DFT results

| formula | symmetry | system | functional | remark | result | measured |
|---|---|---|---|---|---|---|
| Ge2Sb2Se5 | P-3m1 | - | GLLB-SC | - | computed bandgap 0.4 eV | - |
| magnesium germanium nitride | P3m1 | (11-20) face, t_film = 4.9 Å | PBE+D3 | - | computed smallest direct gap 0.808 eV | MgGeN2 (Pna21): band gap 4.28 eV (film, optical transmittance) |
| TaMoS2Te2 | P-6m2 | Sb_Mo defect, 1-in-4 replacement | PBE+D3(BJ) | - | lattice constant a 3.438 Å; length of lattice vector c 12.80 Å; mean dopant–neighbour distance over the 6 closest atoms 2.622 Å; relative change in volume per atom 6.042 % | - |
| Ta2GaAl | Pmmm | - | PBE | - | average DOS within approximately ±0.2 eV of the Fermi level 0.386 states/eV per atom; average vF 5.721 10⁵ m/s | - |
| CdZnS2 | P63mc | neutral S interstitial, 32-atom cell, from the pure elements | PBE | - | formation enthalpy 1.6 eV | - |
| ordered Si0.5Ge0.375Sn0.125 | P3m1 | Sb_Si defect (next to 4 Si), 1-in-16 replacement | PBE | - | computed occupied-unoccupied gap 0.000 eV | - |
| ordered Si0.125Ge0.875 | P-43m | - | Tersoff (force field) | - | atomic volume 22 Å³ per atom | - |
| NbSiC2 | R3m | (11-20) face, t_film = 4.8 Å | optB88-vdW | - | electron work function 4.6 eV | - |
| MoNi4 | I4/m | (001) face, t_film = 7.0 Å | PBE | doubtful: it includes the strain energy of another functional's geometry | surface energy γ 2.5 J/m^2 | - |
| Mg2CdPr | Fm-3m | - | PBEsol | - | average DOS within approximately ±0.4 eV of the Fermi level 2.399 states/eV per atom; degree of spin polarisation around EF 82.80 %; largest on-site spin moment 2.240 μB | - |
| Ti2Ni2GePt | Pmn21 | - | PBE | - | theoretical density 9.111 g cm⁻³; mean NN distance 2.481 Å; lattice constant a 3.595 Å; unit-cell edge length b 6.597 Å; length of lattice vector c 7.391 Å; average distance from Pt to its 9 nearest neighbors 2.603 Å | - |
| ordered GeS0.2Te0.8 | Cm | - | HSE06 | - | computed smallest direct gap 0.611 eV | - |
| hexagonal germanium dioxide | - | (0001) face, t_film = 7.7 Å | LDA | - | valence band maximum below the vacuum level 8.5 eV | - |
| tin | - | (110) film, approx. thickness 10 Å, Si instead of the outermost Sn | PBE | - | average DOS within approximately ±0.2 eV of the Fermi level 0.658 states/eV per atom | - |
| Zr4Co4Bi3Sb | P-43m | - | PBEsol | - | me* 1.61 m_0 | - |
| In2GaAlO6 | R3 | V_In⁰ defect (site 1 of 2), cell size N_atoms = 40 | PBEsol | - | computed maximum bandgap in the neighbourhood of the Fermi energy 2.135 eV; computed occupied-unoccupied gap 0.000 eV | - |